Calculated properties

With r²SCAN+rVV10, we obtain for MgZnO2 [Pmc21] an atomic volume of 12 Å³ per atom.
Calculations on Ni7Pt4 [P-1] with DFT (r2SCAN) yield an atomic volume of 13 Å³ per atom.
Calculations on 2H-barium manganite [P6_3/mmc] with r²SCAN+U yield an atomic volume of 14 Å³ per atom. Experiment gives it a volume of 13.54 Å³/atom (diffraction).
Calculations on Cs8Au8CrI15Br8 [P1] with r²SCAN+rVV10 yield an atomic volume of 38 Å³ per atom.
Calculations on CdTe2Tl2 [Ibam] with r²SCAN+rVV10 yield an atomic volume of 35 Å³ per atom.
With DFT (r2SCAN), we obtain for Cr2O6Ta [P4_2/mnm] an atomic volume of 10 Å³ per atom.
Calculations on Nb4VGe3 [I4/mcm] with DFT (r2SCAN) yield an atomic volume of 16 Å³ per atom.
With r²SCAN+rVV10, we obtain for Cd3MgS4 [Pmn2_1] an atomic volume of 24 Å³ per atom.
With r²SCAN+rVV10, we obtain for NbSSe [P-3m1] (no spin) an atomic volume of 21 Å³ per atom.
With DFT (r2SCAN), we obtain for CePdAs [P63/mmc] an atomic volume of 22 Å³ per atom.
Calculations on As8Bi7IrS24 [P1] with r²SCAN+rVV10 yield an atomic volume of 23 Å³ per atom.
Calculations on Cu2S3Si [Cc] with B3LYP yield an atomic volume of 19 Å³ per atom.
Calculations on Al3Pd [P2_1/m] with DFT (r2SCAN) yield an atomic volume of 16 Å³ per atom.
Calculations on B3MnNb [Cmcm] with DFT (PBEsol) yield an atomic volume of 9 Å³ per atom.
With DFT (r2SCAN), we obtain for Bi2(SeO3)2(SeO4) [C2/c] an atomic volume of 15 Å³ per atom. Measurements on it find a volume of 14.59 Å³/atom (173 K, diffraction).
With DFT (r2SCAN), we obtain for B19 IrW an atomic volume of 15 Å³ per atom. Experiment gives IrW (Pmma) a volume of 14.78 Å³/atom (diffraction).